crystal & symmetry & case & theory & remark & result & experiment \\
\hline
MoIrPt & I4mm & - & OFR2 & - & E$_{form}$ -0.3 eV per atom & - \\
TiWCoCu & Pmmm, #47 & +2% strain applied along the [001] axis & optB88-vdW & - & density of states N(E) averaged over approximately E$_{F}$ ± 0.2 eV 0.920 states/eV per atom; average Fermi velocity 3.706 10⁵ m/s & - \\
Y$_{3}$IrCu$_{2}$Al$_{3}$ & P$\bar{6}$2m, #189 & - & HSE06 & doubtful: it includes the strain energy of another functional's geometry & E$_{form}$ -0.7 eV per atom & - \\
RbAsCl3F & P1 & -4.5% biaxial strain in the (001) plane & PBEsol & doubtful & calculated lowest direct bandgap 3.732 eV & - \\
NbSnPt$_{2}$Se$_{8}$ & P2/m, #10 & - & LDA & - & density of states N(E) averaged over approximately E$_{F}$ ± 0.4 eV 0.330 states/eV per atom & - \\
ordered Cd$_{0.5}$Hg$_{0.5}$O & I$\bar{4}$2d, #122 & - & r2SCAN & - & average volume per atom 17 Å3/atom & Cd0.5Hg0.5O (C2/m): volume = 15.04 Å³/atom (diffraction) \\
Al$_{3}$As$_{2}$Sb & I$\bar{4}$m2, #119 & - & r2SCAN & doubtful & average electron effective mass 0.34 mₑ & - \\
Ag$_{2}$MgSiS$_{3}$Se & Cm, #8 & - & PBEsol & - & E$_{form}$ -0.6 eV per atom & - \\
ordered RbCl$_{0.2}$I$_{0.8}$ & Immm, #71 & - & PBEsol & - & E$_{form}$ -1.7 eV per atom & - \\
antifluorite Li$_{2}$Te & Fm$\bar{3}$m, #225 & under biaxial strain of -1.5% in the (001) plane & PBEsol+D3(BJ) & - & calculated lowest direct bandgap 3.391 eV & - \\
Ca$_{3}$In$_{2}$Ge & Cmmm, #65 & - & BEEF-vdW & - & calculated bandgap 0.0 eV & - \\
W$_2$NbTiN$_4$ & Amm2 & - & PET-OMAD-S (machine-learned potential) & - & bulk modulus B$_{0}$ 321 GPa & - \\
GaAl$_{2}$P$_{2}$Sb & I$\bar{4}$m2, #119 & under biaxial strain of +1% in the (001) plane & PBEsol+D3(BJ) & - & calculated bandgap 1.0 eV & - \\
CaMgSi & P4/nmm, #129 & - & LDA & - & density of states N(E) averaged over approximately E$_{F}$ ± 0.2 eV 0.138 states/eV per atom & - \\
HfGeN$_{2}$O & I4mm, #107 & - & HLE17 & doubtful: the gap is so narrow that the bands may be inverted & average electron effective mass 0.18 mₑ & - \\
zinc-blende ZnSe & F$\bar{4}$3m, #216 & +1.5% strain applied along the [110] axis & r2SCAN & - & average volume per atom 23 Å3/atom & unstrained ZnSe (F-43m): volume = 22.76 Å³/atom (diffraction) \\
K$_{2}$PbSe$_{2}$O$_{8}$ & R$\bar{3}$m, #166 & - & PBEsol & - & average volume per atom 15 Å3/atom & - \\
Ac$_{4}$N$_{2}$Se$_{2}$O & Cm, #8 & - & r2SCAN & - & bulk modulus B$_{0}$ 50 GPa & - \\
LuCd2 & P6/mmm & - & PBEsol & - & intrinsic resistivity at 300 K 17 μΩ·cm & - \\
ordered Hf$_{0.25}$Zr$_{0.75}$Pd$_{2}$ & Immm, #71 & - & r2SCAN+SOC & - & E$_{form}$ -0.8 eV per atom & - \\
PdAl & Pm-3m & on the lattice of PdCu & PBEsol & - & density of states N(E) averaged over approximately E$_{F}$ ± 0.2 eV 0.299 states/eV per atom; average Fermi velocity 10.09 10⁵ m/s; free-carrier plasma energy averaged over all directions 8.396 eV; direction-averaged ρλ 7.626 10⁻¹⁶ Ω m² & - \\
Y$_{3}$Au$_{2}$Si & P4/mmm, #123 & - & MN15-L & - & density of states N(E) averaged over approximately E$_{F}$ ± 0.2 eV 0.786 states/eV per atom & - \\
ZrTiSn & P4/nmm & - & PBEsol+DMFT & - & max. long-lived d moment (PM state) 0.410 μB; instantaneous d-shell moment (maximum over sites) 1.696 μB; ratio of the quasiparticle effective mass to the band mass 1.336 & - \\
Al$_{3}$GaN$_{2}$P$_{2}$ & Cmm2, #35 & - & r2SCAN & - & density of states N(E) averaged over approximately E$_{F}$ ± 0.4 eV 0.109 states/eV per atom; highest Γ-point phonon frequency of the simulation cell 552.0 cm^-1 & - \\